Compound; Symmetry; Method; Heat of formation [eV atom⁻¹]; observed
hexagonal Sc6AlSb2; P-62m; r2SCAN meta-GGA; -0.70; -
rhombohedral CsRb2Mn3Cl9; R-3m; r2SCAN+U+rVV10; -1.95; -
monoclinic Ag2Cr2SiS6; C2/m; r2SCAN meta-GGA; -0.71; -
tetragonal La2Zn5Al3; P-4m2; r2SCAN meta-GGA; -0.43; -
tetragonal AuGaI4; I-4; r2SCAN+rVV10; -0.34; -
tetragonal RbKMo2N4; I-4; r2SCAN meta-GGA; -0.53; -
KNO3 phase IV; -; r2SCAN meta-GGA; -1.06; formation enthalpy -494.5 kJ/mol (298.15 K, National Bureau of Standards evaluation of thermochemical measurements)
hexagonal La8IrGa3; P63mc; r2SCAN meta-GGA; -0.56; -